Re₂VO₉ (Cmc2₁) / r2SCAN+rVV10 / volume per atom 15 A^3/atom; vs measured: volume = 15.43 Å³/atom (293 K, diffraction)